double perovskite Ca2AlNbO6 by r²SCAN => average volume per atom 11.1 A^3/atom
Sr2InTaO6 (P21/m) by HSE => calculated band-gap energy 5.16 eV [experiment: Sr2InTaO6 (P21/c): band gap = 3.84 eV (powder, diffuse reflectance)]